Simulation summary

Calculations on a (110) slab of HfCoSi in F-43m (6.1 Å film) with PET-OMat-S (machine-learned potential) yield a surface energy σ of 1.7 J m-2. Calculations on In2Si2O7 in C2/m with DFT (PBEsol) yield a volume per atom of 12 A^3/atom. When In2Si2O7 (C2/m) is measured, the volume is 11.89 Å³/atom (300 K, diffraction). With optB88-vdW, we obtain for a (11-20) slab of PbSnSe2 in R-3m (8.7 Å film) a surface energy σ of 0.4 J m-2. With revPBE, we obtain for Al2Ga6PAs7 in Cm an E_mix (ref. Ga8PAs7 and Al8PAs7, both Cm) of 4.404 meV atom⁻¹. Calculations on a (111) slab of face-centered cubic Co (8.1 Å film) with DFT (PBE) yield a density of states within about 0.2 eV of the Fermi energy of 0.812 states/eV per atom, a near-EF spin polarization of -62.37 % and a max. atomic spin moment ms of 1.773 Bohr magnetons. With DFT (PBEsol), we obtain for a (11-20) slab of GaAlNAs in P3m1 (3.6 Å film) an ionisation energy of 5.5 eV. With PBE0@PBE, we obtain for a sheet of InGaS2 in R3m (3 layers) a calculated band gap Eg of 2.5 eV. Calculations on rhombohedral LaOF in R-3m with HSE06@PBE yield a calculated band gap Eg of 6.5 eV. With DFT-LDA, we obtain for bcc Pb a density of states within about 0.4 eV of the Fermi energy of 0.527 states/eV per atom. With PBE+D3, we obtain for a (10-11) slab of SrAl2Si2 in P-3m1 (9.8 Å film) (remark: doubtful) a density of states within about 0.2 eV of the Fermi energy of 0.075 states/eV per atom. With optB88-vdW, we obtain for a two-dimensional structure of PtSeTe in P3m1 (5 layers) (remark: doubtful) a workfunction of 5.4 eV. With DFT-LDA, we obtain for CdPbSe2 in P4/mmm (remark: doubtful: it includes the strain energy of another functional's geometry) an E_mix (ref. PbSe and CdSe, both Fm-3m) of 54.98 meV atom⁻¹. With DFT (PBEsol), we obtain for a (001) slab of PtGe4 in P4/nbm (9.7 Å film) an average nearest-neighbor distance of 2.577 Å, a slab thickness between the outermost nuclei of 7.477 Å and a minimum interatomic distance of 2.548 Å. With DFT (PBE), we obtain for a (110) slab of YSc2In2N5 in I4mm (4.7 Å film) an E_vac − E_CBM of 3.5 eV. Calculations on N substituting for O (site 1 of 4) in WRe2O9 in P4/mmm (11.1% N) with DFT (PBE) (remark: doubtful) yield a density of states within about 0.4 eV of the Fermi energy of 0.171 states/eV per atom. Calculations on SnSSe in Cm with PBE+D3(BJ) yield a ΔHf of -0.5 eV per atom. With PBE0@PBE, we obtain for a two-dimensional structure of Sb4S3Se3 in Pmc2_1 (2 layers) a calculated band gap Eg of 1.9 eV. Experiment gives Sb4S3Se3 (alloy, Pnma) a band gap of 1.33 eV (nanostructure, optical absorption). With optB88-vdW, we obtain for MoGeSi in I4mm (remark: doubtful: it includes the strain energy of another functional's geometry) a ΔHf of -0.1 eV per atom. With DFT (r2SCAN), we obtain for a neutral vacancy on the Ru sublattice (next to 2 Ge, 6 Ru and 5 Si) in Ru4GeSi3 in R3 (32-atom cell) an average outward relaxation of the first-neighbor shell around the defect of -0.069 Å and a largest displacement magnitude among host-lattice atoms of 0.216 Å. With DFT (PBEsol), we obtain for a neutral N vacancy (next to 6 Ho) in Ho3ScN4 in Pm-3m (32-atom cell) (remark: not the ground state; doubtful: the run may have ended in a false, metastable or unconverged electronic or spin state) an average outward relaxation of the first-neighbor shell around the defect of 0.057 Å and a largest displacement magnitude among host-lattice atoms of 0.057 Å. Calculations on a (111)-oriented film of W (about 7 Å thick, with Ta for the outermost W) with r2SCAN+rVV10 (remark: doubtful) yield a density of states within about 0.2 eV of the Fermi energy of 0.473 states/eV per atom. With DFT (PBEsol), we obtain for TaWMoN3 in R3 a unit cell dimension a of 4.986 Å and a unit cell dimension c of 8.547 Å. Calculations on a neutral vacancy on the Se sublattice in NbSe2 in P6_3/mmc (24-atom cell, Nb-rich) with revTPSS (remark: doubtful: it includes the strain energy of another functional's geometry) yield a formation energy of 1.1 eV. Calculations on the (110) surface of beta-cristobalite SiO2 in I-42d (5.3 Å film) with PBE0@PBE yield a calculated band gap Eg of 6.8 eV. Measurements on bulk SiO2 (phase not stated) find a band gap of 9.0 eV (indirect).